Calculations on TaNbCTe2 (C2/m) with r²SCAN+D3(BJ) yield a mean distance from the Te site to its 3 nearest neighbours of 2.817 Å. Calculations on YClIBr (C2) with LDA yield an energy of formation of -2.18 eV/atom. With PET-OMAD-S (machine-learned potential), we obtain for AuInTe2 (P1) an energy of formation of -0.12 eV/atom. With PBEsol, we obtain for Ca3N2 (P-3m1) (-1.2% (10-10) biaxial strain) a lowest optical phonon at the zone centre (negative if imaginary) of 116.5 cm⁻¹. With PBEsol, we obtain for Al5P4Sb (R3m) an elastic Debye temperature of 429.5 K. With PBEsol, we obtain for Sr2ZnO2I2 (C2/m) (remark: without LO-TO splitting) a top optical phonon of 647 cm-1. With r2SCAN, we obtain for CdZn2O3 (P3m1) a volume of 13.2 Å³/atom. With LDA, we obtain for Tl3TeI (C2/m) (remark: without LO-TO splitting) a top optical phonon of 109 cm-1. Calculations on W4GaGeC2 (P-6m2) with PBEsol yield a lowest optical phonon at the zone centre (negative if imaginary) of 57.57 cm⁻¹, a resistivity from phonons at 300 K (in the basal plane) of 24.00 μΩ cm, a resistivity from phonons at 300 K (along c) of 70.64 μΩ cm, an electron-phonon coupling constant λ of 0.825 and an electrons' mean free path at 300 K of 3.376 nm. Calculations on Sr2ScAlO6 (Fm-3m) with HSE06 yield a density of states within about 0.2 eV of the Fermi level of 0.479 states/eV per atom. With r2SCAN, we obtain for YMoN3 (Ama2) (-1.5% (010) biaxial strain) a lattice constant a of 3.685 Å, a lattice constant b of 14.67 Å, a lattice constant c of 5.324 Å, a density of 5.235 g/cm³, a mean distance to the nearest neighbour of 1.938 Å and a shortest distance from N to its first shell of neighbours of 1.772 Å. With PBEsol, we obtain for ordered MgAl0.5Ga1.5O4 (R-3m) (remark: without LO-TO splitting) a top optical phonon of 692 cm-1. With HSEsol, we obtain for TaCu3Zn2 (P4/mmm) a volume of 13.2 Å³/atom. With HSE06, we obtain for Ti2CuAl3 (R-3m) (+0.75% (11-20) biaxial strain) (remark: without LO-TO splitting) a top optical phonon of 518 cm-1. With SevenNet-l3i5 (machine-learned potential), we obtain for Sr2ThLi2Se5 (C2/m) a lowest optical phonon at the zone centre (negative if imaginary) of 47.34 cm⁻¹. Calculations on TiAl3-type TaPd3 ([100] axis strained uniaxially by +3.6%) with PET-MAD-S 1.6 (machine-learned potential) yield a volume of 15.3 Å³/atom. Experiment gives unstrained TaPd3 (I4/mmm) a volume of 15.01 Å³/atom (diffraction). Calculations on Ru2NiAl3 (P-3m1) (at 7.5 GPa) with r2SCAN yield a change in volume of -3.312 %. With HSE06, we obtain for GdTaO4 (P2/c) (-1% biaxial strain in the (001) plane) a largest spin moment on one atom of 6.940 μB, an energy relative to the unstrained cell of 2.191 meV/atom and a mean in-plane stress, positive in tension of -2.799 GPa. With PBEsol, we obtain for Cu2HgSnS4 (I-42m) (+2% uniaxial strain along [110]) a volume of 21.0 Å³/atom. With PBEsol, we obtain for Au2In2BiSb (P-4m2) (+3% (001) biaxial strain) a lowest optical phonon at the zone centre (negative if imaginary) of 40.24 cm⁻¹. With MACE-MPA-0 (machine-learned potential), we obtain for Ga3AlN3P (R3m) an energy of formation of -0.47 eV/atom. Calculations on Na2TiSe3 (Imm2) (at the lattice parameters of Ag2TiSe3) with optB88-vdW yield a calculated band gap of 1.54 eV. Calculations on B8 BaO with PBEsol yield a shear modulus (Hill average) of 30.09 GPa, a Young's modulus (Hill average) of 79.81 GPa, an elastic constant C11 of 115.4 GPa, an elastic constant C12 of 67.42 GPa and an elastic constant C13 of 38.15 GPa. Experiment gives BaO (rock salt, Fm-3m) a shear modulus of 36.7 GPa (280 K, adiabatic, Hill average of single-crystal constants, ultrasonic pulse). Calculations on baddeleyite-type NbNO (P21/c) (+0.5% (010) biaxial strain) with r2SCAN yield an energy relative to the unstrained cell of 0.758 meV/atom and a mean in-plane stress, positive in tension of 2.279 GPa.